When Sr2TiN2Br2 (space group I4/mmm) is calculated with WC, the calculated band gap is 0.16 eV. When ordered Si0.5Ge2.5N4 (space group Pm) (+1.5% shear strain between [010] and [001]) is calculated with HSE06@PBE, the calculated band gap is 4.03 eV. When Sc2GaAl2Sb5 (space group Cc) is calculated with DFT (LDA), the calculated band gap is 0.73 eV. We ran GW (G₀W₀@PBE) on Sc2GaN3 (space group P-3m1) and found that its calculated band gap is 1.81 eV. When Li6CaCl8 (space group Fm-3m) is calculated with DFT (PBEsol), the calculated band gap is 5.94 eV. When In2NSb (space group P-4m2) is calculated with HSE03+SOC, the calculated band gap is 0.00 eV. We ran GW (G₀W₀@PBE) on C40 chromium disilicide (+1.2% uniaxial strain along [0001]) and found that its calculated band gap is 0.49 eV. In the lab, unstrained CrSi2 (P6222) shows a band gap of 0.3 eV (approximate value). We ran HSEsol on NaCaIn3P4 (space group P-43m) (on the lattice of NaSrIn3P4) and found that its calculated band gap is 0.84 eV. When ordered Ga0.125Al0.875P (space group Pm) (+2% uniaxial strain along [010]) is calculated with DFT (r2SCAN), the calculated band gap is 1.90 eV. When Ba2PbO4 (space group Pbam) is calculated with PBE0@PBE, the calculated band gap is 3.27 eV. When Ba2PbO4 (I4/mmm) is measured, the band gap is 1.45 eV (powder, diffuse reflectance). When tantalum monophosphide (space group P-6m2) (-1.5% biaxial strain in the (11-20) plane) is calculated with r2SCAN+rVV10, the calculated band gap is 0.00 eV. When unstrained TaP (I41md) is measured, the band gap is 0 eV (metallic, no gap). When Sb2Ga2PAs3 (space group Pm) is calculated with DFT (LDA), the calculated band gap is 0.61 eV. We ran GW (G₀W₀@PBE) on LiO4I (space group I41/a) and found that its calculated band gap is 4.77 eV. When sapphire (aluminium oxide) (-2.4% biaxial strain in the (0001) plane) is calculated with DFT (PBEsol), the calculated band gap is 6.19 eV. In the lab, unstrained Al2O3 (α, R-3c) shows a band gap of 8.8 eV (300 K). When tripotassium phosphide (space group P63/mmc) is calculated with DFT (r2SCAN), the calculated band gap is 0.73 eV. We ran DFT (r2SCAN) on Cd6SeSTe4 (space group P3) (+1.2% uniaxial strain along [1-100]) and found that its calculated band gap is 0.82 eV. We ran DFT (PBE) on SnGeSi4 (space group P3m1) (-1.5% uniaxial strain along [1-100]) and found that its calculated band gap is 0.00 eV. When CuAu-ordered Ga0.5Al0.5As (space group P-4m2) (+2% biaxial strain in the (001) plane) is calculated with GW (G₀W₀@PBE), the calculated band gap is 1.27 eV. When bismuth(III) telluride (space group R-3m) is calculated with DFT (PBEsol), the calculated band gap is 0.20 eV. Experiment gives Bi2Te3 (R-3m) a band gap of 0.14 eV (rhombohedral, ceramic, 300 K, FTIR optical absorption). When hcp zinc metal (space group P63/mmc) (+2% uniaxial strain along [0001]) is calculated with DFT (LDA), the calculated band gap is 0.00 eV. In the lab, unstrained Zn (P63/mmc) shows a band gap of 0 eV (a metal, no gap). We ran PBE0 on beta-trisilicon tetranitride (space group P63/m) and found that its calculated band gap is 6.47 eV. As measured, Si3N4 (cubic spinel, Fd-3m) has a band gap of 4.8 eV (powder, soft X-ray absorption and emission spectroscopy). When In4P2AsSb (space group Cm) is calculated with revPBE, the calculated band gap is 0.00 eV. We ran DFT (PBEsol) on ScNbC2 (space group R-3m) (+1% biaxial strain in the (0001) plane, other dimensions held) and found that its calculated band gap is 0.00 eV. We ran HSE06@PBE on h-BN (space group P63/mmc) (+1% biaxial strain in the (0001) plane) and found that its calculated band gap is 4.73 eV. Experimentally, unstrained BN (hexagonal, P63/mmc) has a band gap of 6.4 eV (approximate).